Calculated properties

| Compound | Space group | Case | Method | Remark | Result | experimental value |
|---|---|---|---|---|---|---|
| ordered ZnS0.5Se0.5 | P3m1 | at a pressure of 3 GPa | DFT (PBE) | - | static dielectric constant 9.4 | - |
| ordered CdS0.2Te0.8 | R3m | - | MACE-MPA-0 (machine-learned potential) | - | cell volume per atom 34.6 Å³/atom | - |
| SrZnOTe | Cmcm | - | DFT (PBEsol) | - | formation energy from the elements -1.38 eV/atom | - |
| hcp gold | P63/mmc | - | DFT (r2SCAN) | - | cell volume per atom 17.6 Å³/atom | volume 17.77 Å³/atom (diffraction) |
| ordered InTe0.5S0.5 | R-3m | - | SevenNet-0 (machine-learned potential) | - | elastic stiffness coefficient c44 10.87 GPa; Poisson's ratio (Hill) 0.450; aggregate compressional wave velocity V_P 3.104 km s⁻¹; polycrystalline transverse sound velocity 0.939 km s⁻¹; θ_D from the mean sound velocity 105.9 K | - |
| PbBe3O4 | P-62c | - | MACE-MPA-0 (machine-learned potential) | - | compression modulus 130 GPa | - |
| MoNi2Sn | Fm-3m | biaxially strained by +0.5% in the (001) plane | DFT (PBEsol) | - | cell volume per atom 13.8 Å³/atom | - |
| Ba2F2ClI | P4mm | uniaxial ε_[110] = +1%, ε_⊥ = 0 | HSE06@PBE | - | calculated smallest direct gap 5.519 eV | - |
| orthorhombic MnNiGe | Pnma | - | DFT (PBE) | - | maximum first-shell bond length around manganese 3.182 Å | - |
| Nb6TlIn | Pm-3 | - | PET-OMat-S (machine-learned potential) | - | elastic stiffness coefficient c11 157.7 GPa; elastic stiffness coefficient c12 123.8 GPa; elastic stiffness coefficient c44 -25.12 GPa | - |
| rock-salt germanium carbide | - | - | PET-MAD-S 1.6 (machine-learned potential) | doubtful: it includes the strain energy of another functional's geometry | energy relative to the P63/mmc phase 477.8 meV per atom | - |
| Au3PdSn4 | P2/m | +1% uniaxial strain along [100] | PET-OMat-S (machine-learned potential) | - | strain energy E_s 0.588 meV per atom; uniaxial tensile stress (negative in compression) 0.803 GPa | - |